r2SCAN meta-GGA gives KCd$_{2}$MnO$_{4}$(OH)$_{4}$ [P$\bar{1}$, no. 2] a formation energy per atom of -1.29 eV per atom.
r2SCAN meta-GGA gives ZnAl$_{3}$O$_{5}$ [R$\bar{3}$m, no. 166] a formation energy per atom of -2.87 eV per atom.
r2SCAN meta-GGA gives Cu$_{3}$In [P6$_{3}$/mmc, no. 194] (spin-unpolarized) a formation energy per atom of -0.01 eV per atom.
r2SCAN meta-GGA gives Li$_{2}$Ti$_{2}$Tc$_{2}$O$_{9}$ [P$\bar{3}$c1, no. 165] a formation energy per atom of -2.42 eV per atom.
r2SCAN meta-GGA predicts that Y$_{5}$N$_{4}$ [R$\bar{3}$m, no. 166] has a formation energy per atom of -1.73 eV per atom.
r2SCAN+rVV10 gives Bi$_{2}$GeS$_{5}$ [P$\bar{1}$, no. 2] a formation energy per atom of -0.36 eV per atom.
r2SCAN meta-GGA predicts that NbVO$_{5}$ [Pc, no. 7] has a formation energy per atom of -2.59 eV per atom.
r2SCAN+rVV10 predicts that Ni$_{12}$OsTa$_{7}$Te$_{12}$ [P2/m, no. 10] has a formation energy per atom of -0.34 eV per atom.
r2SCAN meta-GGA gives indium vanadate [I4$_{1}$/a, no. 88] a formation energy per atom of -2.24 eV per atom.
r2SCAN meta-GGA predicts that Sc$_{4}$Si$_{3}$ [Pmc2$_{1}$, no. 26] has a formation energy per atom of -0.80 eV per atom.
HSE06 hybrid DFT predicts that In5Al7O18 [P2221] has a formation energy per atom of -2.47 eV per atom.
r2SCAN+rVV10 predicts that CrHfTiO7 [P-1] has a formation energy per atom of -2.77 eV per atom.
r2SCAN meta-GGA predicts that LiMn$_{4}$Ir$_{2}$Pt$_{5}$ [P4/mmm, no. 123] has a formation energy per atom of -0.41 eV per atom.
r2SCAN+rVV10 gives BeGa2Te2 [R-3m] a formation energy per atom of -0.19 eV per atom.
r2SCAN meta-GGA gives Cs$_{4}$LiMgFe$_{2}$(CN)$_{12}$ [R$\bar{3}$m, no. 166] a formation energy per atom of -0.30 eV per atom.
r2SCAN+rVV10 predicts that Cu$_{2}$Te$_{3}$ [P$\bar{3}$m1, no. 164] (spin-unpolarized) has a formation energy per atom of 0.11 eV per atom.
r2SCAN+rVV10 gives strontium orthoarsenate [R$\bar{3}$m, no. 166] a formation energy per atom of -2.58 eV per atom. Experiment gives it a formation enthalpy of -800.7 kcal/mol (single crystal, 298 K).
r2SCAN+rVV10 gives YScHfSe$_{5}$ [C2/m, no. 12] a formation energy per atom of -1.86 eV per atom.
r2SCAN+rVV10 gives LaInSe$_{3}$ [Pnma, no. 62] a formation energy per atom of -1.50 eV per atom.
r2SCAN+U predicts that NiScRhO$_{5}$ [Cc, no. 9] has a formation energy per atom of -1.82 eV per atom.
r2SCAN meta-GGA gives BaMoO$_{3}$ [P6$_{3}$/mmc, no. 194] a formation energy per atom of -2.61 eV per atom. In experiments on BaMoO3 (Pm-3m), the formation enthalpy is -1227 kJ/mol, or -2.543 eV per atom (give or take 0.031, at 298 K, by bomb calorimetry and emf).
r2SCAN meta-GGA predicts that Sr$_{3}$TaO$_{5}$ [P3, no. 143] has a formation energy per atom of -3.05 eV per atom.
r2SCAN meta-GGA gives BiRuTcO$_{6}$ [P$\bar{3}$1c, no. 163] a formation energy per atom of -1.36 eV per atom.
r2SCAN+rVV10 predicts that Mg$_{4}$Si$_{2}$O$_{7}$F$_{2}$ [Imm2, no. 44] has a formation energy per atom of -3.17 eV per atom.
r2SCAN+U gives Mn2WO5 [P-1] a formation energy per atom of -2.17 eV per atom.
r2SCAN+rVV10 gives MnSb$_{2}$Se$_{5}$ [P6$_{3}$/mmc, no. 194] a formation energy per atom of -0.34 eV per atom.
r2SCAN meta-GGA gives ScNbO$_{3}$ [R$\bar{3}$, no. 148] a formation energy per atom of -3.13 eV per atom.
r2SCAN+rVV10 predicts that Co3In3P4 [P21/m] has a formation energy per atom of -0.27 eV per atom.
r2SCAN+U gives Ni$_{2}$MnF$_{6}$ [P4$_{2}$/mnm, no. 136] a formation energy per atom of -2.52 eV per atom.
r2SCAN meta-GGA gives Ti$_{7}$Co$_{5}$B$_{6}$ [P6/mmm, no. 191] a formation energy per atom of -0.58 eV per atom.
r2SCAN meta-GGA gives Mg4Mn3Ga3 [R3] a formation energy per atom of -0.12 eV per atom.
r2SCAN+rVV10 predicts that Ba$_{2}$SrPb$_{2}$Sn$_{4}$ [C2/m, no. 12] has a formation energy per atom of -0.66 eV per atom.